Simulation summary

| Compound | Symmetry | System | Functional | Atomic volume [Å³/atom] | expt. |
|---|---|---|---|---|---|
| rocksalt magnesium sulfide | - | +1.5% biaxial strain in the (111) plane | PET-OMat-S (machine-learned potential) | 18 | unstrained MgS (Fm-3m): volume = 17.61 Å³/atom (diffraction) |
| GeSi3C3Sn | R3m | +1% uniaxial strain along [1-100] | GGA-PBEsol | 14 | - |
| Sn2CGe | Cm | - | r²SCAN | 22 | - |
| TiVCN | R3m | +2.4% uniaxial strain along [0001] | PET-OMAD-S (machine-learned potential) | 9 | - |
| GeSi5N8 | Pm | +2.4% biaxial strain in the (010) plane | MACE-MPA-0 (machine-learned potential) | 11 | - |
| Hf2GeSiO8 | Cmmm | - | GGA-PBEsol | 10 | - |
| TiHf2S6 | P-3m1 | - | PET-OMat-S+D3(BJ) (machine-learned potential) | 21 | - |
| SnSiO4 | Cmmm | -0.5% uniaxial strain along [100] | r²SCAN | 10 | - |
| PdCo2Fe | P4mm | - | GGA-PBE | 12 | - |
| orthorhombic platinum silicide | Pnma | - | GGA-PBE | 15 | volume = 14.79 Å³/atom (diffraction) |
| Al7P2As5 | R3m | +0.5% biaxial strain in the (0001) plane | PET-MAD-S 1.6 (machine-learned potential) | 22 | - |
| MgSn5O6 | P4mm | +0.8% biaxial strain in the (001) plane | r2SCAN+D3(BJ) | 17 | - |
| hexagonal close-packed nickel | - | - | GGA-PBE | 11 | Ni (Fm-3m): volume = 10.94 Å³/atom (diffraction) |
| half-Heusler lithium zinc phosphide | - | - | GGA-PBEsol | 15 | volume = 16.08 Å³/atom (diffraction) |
| WSiC2 | P3m1 | - | PET-MAD-S 1.6 (machine-learned potential) | 11 | - |
| Mo2Se3Te | P3m1 | -3% biaxial strain in the (0001) plane | MACE-MPA-0+D3(BJ) (machine-learned potential) | 20 | - |
| Hf8CaBa7O24 | Pm-3m | - | GGA-PBE | 15 | - |
| SnPN3 | Amm2 | - | PBE+D3(BJ) | 14 | - |
| Sc5Y2N7 | Immm | - | GGA-PBEsol | 12 | - |
| GST124 | I-4m2 | at 4 GPa | PET-OMat-S (machine-learned potential) | 30 | - |
| rocksalt hafnium nitride | Fm-3m | - | SCAN | 11 | volume = 11.53 Å³/atom (diffraction) |
| AgCuNiSn | Pmm2 | - | GGA-PBEsol | 15 | - |
| Sn3As2 | Pn-3m | at 0.5 GPa | PET-OMat-S (machine-learned potential) | 31 | - |
| GaCuBTe4 | I-4 | - | GGA-PBE | 26 | - |